DFT results

Calculations on a (100) slab of WMoSi4 [No. 12] (11.8 Å thin film) with PBE yield an E_surf of 2.40 J m⁻². With PBEsol, we obtain for NaBiSn2O6 [No. 146] an elastic constant C33 of 176.1 GPa, an elastic constant C44 of 66.00 GPa, a maximum zone-centre vibrational frequency of the computational cell of 698.4 cm-1, a ν (Hill average) of 0.283, an isotropic aggregate V_P of 5.402 km s⁻¹ and a polycrystalline shear wave velocity of 2.972 km s⁻¹. With SevenNet-l3i5 (machine-learned potential), we obtain for a neutral oxygen interstitial (O_i) in face-centered cubic Sn (27-site supercell, all Δμ = 0 relative to the elemental phases) a defect formation energy of -1.67 eV. With AM05, we obtain for the (010) surface of Fe3CoPdNi [Amm2] (5.5 Å film) a calculated energy gap of 0.00 eV. Calculations on the (010) surface of HfVO4 [Pc] (9.9 Å film) with PBE yield an E_surf of 1.20 J m⁻². Calculations on SiGeN2O [No. 9] with r²SCAN yield a mixing energy relative to Ge2N2O and Si2N2O in the Imm2 structure of 5.316 meV per atom. With r²SCAN, we obtain for copper replacing zinc (Cu_Zn) (next to 1 Se and 3 Te) in CdZnSeTe [No. 1] (sublattice concentration 1/6) a calculated largest E_g near the Fermi energy of 0.539 eV and a calculated energy gap between occupied and unoccupied states of 0.000 eV. With PBEsol, we obtain for the (10-10) surface of YF3 [P-3m1] (6.8 Å film) an E_vac − E_VBM of 8.92 eV. Calculations on a (11-20) slab of Al3PAs2 [No. 156] (9.9 Å thin film) with r2SCAN+D3(BJ) yield a calculated energy gap of 1.23 eV. Calculations on RuCoIrNiSi8 [No. 10] with PET-OMat-S (machine-learned potential) yield a cell volume per atom of 14.3 Å³ per atom. With r²SCAN, we obtain for a thin (001)-oriented layer of SrS (thickness of about 9 Å, with substitution of the outermost Sr by Pb) an E_vac − E_VBM of 4.59 eV. Calculations on a (001) slab of HfPdSi [No. 62] (15.0 Å thin film) with PBEsol yield an E_surf of 2.65 J m⁻². With r²SCAN, we obtain for a neutral antimony-site vacancy (V_Sb) (site 2 of 2) in Ga4PAsSb2 [No. 1] (32-site supercell, all Δμ = 0 relative to the elemental phases) a defect formation energy of 2.47 eV. With PBEsol, we obtain for YRu2P2 [No. 139] a density of electronic states g(E) within roughly 0.2 eV on either side of the Fermi level of 0.367 states/eV per atom. Calculations on germanium replacing antimony (Ge_Sb) (next to 1 B) in In3B2AlSb6 [No. 3] (sublattice concentration 1/12) with PBEsol yield an energy of substitution of 0.19 eV. With PBEsol, we obtain for a (11-20) slab of Hf2PtNiGe2 [No. 160] (8.4 Å thin film) (remark: doubtful: the gap is so narrow that the bands may be crossed or inverted) a calculated energy gap of 0.07 eV. With PBE, we obtain for a thin (010)-oriented layer of CrAs (with a thickness of about 7 Å) a calculated energy gap of 0.00 eV. Calculations on bismuth replacing calcium (Bi_Ca) in NaCl-type CaSe (sublattice concentration 1/16) with LDA (remark: doubtful) yield a total spin magnetic moment of the cell of 0.000 μ_B and a max. atomic spin moment m_s of 0.000 μ_B. Calculations on a (001) slab of MgZr2O5 [No. 63] (5.2 Å thin film) with PBEsol yield an E_vac − E_VBM of 5.48 eV. Calculations on SnGe3 [No. 8] with r²SCAN yield a density of electronic states g(E) within roughly 0.4 eV on either side of the Fermi level of 0.063 states/eV per atom. With SevenNet-0 (machine-learned potential), we obtain for the (010) surface of CoNiGeSi [Pmc21] (11.6 Å film) an E_surf of 1.66 J m⁻². With vdW-DF-cx, we obtain for Ir2Pd3 [No. 71] a calculated energy gap of 0.00 eV. Calculations on the (010) surface of Zr2NbCN2 [Imm2] (9.1 Å film) with optB88-vdW (remark: doubtful: it includes the strain energy of another functional's geometry) yield an E_surf of 1.70 J m⁻². With SevenNet-l3i5 (machine-learned potential), we obtain for AgInSTe [No. 160] a cell volume per atom of 24.0 Å³ per atom. With PBE, we obtain for a (010) slab of FeB-type YNi (4.1 Å thin film) (remark: doubtful) a WF of 3.14 eV. With PBEsol, we obtain for B20 AuBe (remark: doubtful) a density of electronic states g(E) within roughly 0.4 eV on either side of the Fermi level of 0.208 states/eV per atom. Calculations on a (100) slab of LaCuOTe [No. 129] (8.3 Å thin film) with PBEsol yield a calculated energy gap of 1.14 eV. Experimentally, bulk LaCuOTe (P4/nmm) has a band gap of 2.4 eV (powder, optical measurement). Calculations on a two-dimensional structure of Ga2TeSe with r2SCAN+D3(BJ) (remark: doubtful) yield an E_vac − E_VBM of 5.37 eV. Calculations on antimony replacing germanium (Sb_Ge) (10-fold site) in MgAu2TiGe2 [No. 160] (sublattice concentration 1/8) with PBEsol yield an energy of substitution of 0.47 eV. Calculations on a (010) slab of WTiSi2 [No. 187] (8.9 Å thin film) with PBE yield a mean nearest-neighbour distance of 2.541 Å, a film thickness (nucleus to nucleus) of 7.369 Å and a shortest nearest-neighbor distance of 2.494 Å. With PBE+D3(BJ), we obtain for a two-dimensional structure of ZrTiSeS5 [No. 6] (2 monolayers) (remark: doubtful) a CBM depth below vacuum of 5.49 eV. With PBEsol, we obtain for a (010) slab of ZrS2 [No. 14] (12.7 Å thin film) an E_surf of 1.06 J m⁻².